First-principles data

ordered Na0.5Li0.5YF4 (Cmcm) was studied in SevenNet-l3i5 (machine-learned potential), where its ΔEf equals -3.75 eV atom⁻¹.

Within MACE-MPA-0 (machine-learned potential), Sn4Se3S2 (Cm) is found to have a ΔEf of -0.38 eV atom⁻¹.

Within r2SCAN, Bi2In6SbSe3 (C2/m) is found to have a ΔEf of -0.30 eV atom⁻¹.

ordered In2Al2.5Ga0.5As4Bi (C2) was studied in r2SCAN, where its ΔEf equals -0.37 eV atom⁻¹.

CoTi (Cmcm) was studied in r2SCAN, where its ΔEf equals -0.31 eV atom⁻¹. In experiments on CoTi (Pm-3m), the formation enthalpy is -82.6 kJ/mol (298 K, direct synthesis calorimetry).

PtCoSe4 (P2/m) was studied in r2SCAN (remark: doubtful: it includes the strain energy of another functional's geometry), where its ΔEf equals -0.37 eV atom⁻¹.

Within r2SCAN, ordered KSbS0.5Te1.5 (P1) is found to have a ΔEf of -0.66 eV atom⁻¹.

Within r2SCAN, Cu2HgSnTe4 (I-42m) is found to have a ΔEf of -0.19 eV atom⁻¹.

ordered La3Sb0.5As1.5Bi (C2) was studied in vdW-DF2 (remark: doubtful: it includes the strain energy of another functional's geometry), where its ΔEf equals -1.27 eV atom⁻¹.

PtPdNi2Si2Ge2 (Pm) was studied in LDA (remark: doubtful: it includes the strain energy of another functional's geometry), where its ΔEf equals -0.52 eV atom⁻¹.

Sc3InO6 (Cm) was studied in PBEsol, where its ΔEf equals -3.08 eV atom⁻¹.

PtZnCaGe2 (I-4m2) was studied in r2SCAN, where its ΔEf equals -0.61 eV atom⁻¹.